DFT results

According to DFT (PBEsol), CsCrSO₆ in P312 (all spins aligned parallel) has a calculated band gap of 0.22 eV. According to r2SCAN meta-GGA, Ti₅Se₄ in I4/m has a density of states within about 0.2 eV of the Fermi level of 0.722 states/eV per atom. According to DFT (PBEsol), CdCr₂Se₄ (cadmium chromium selenide) in Fd3̄m (same cell size and shape as CdCr₂S₄) has a density of states within about 0.4 eV of the Fermi level of 0.211 states/eV per atom, a spin polarisation near the Fermi level of 69.40 % and a largest spin moment on one atom of 2.813 μB. At the B3LYP level, rokühnite (H₄FeO₂Cl₂) shows a net magnetic moment of 0.44 μB/atom. In the lab, it shows a saturation moment per atom of 0.4722 μB (in a saturating field, 4 K, static-field magnetization).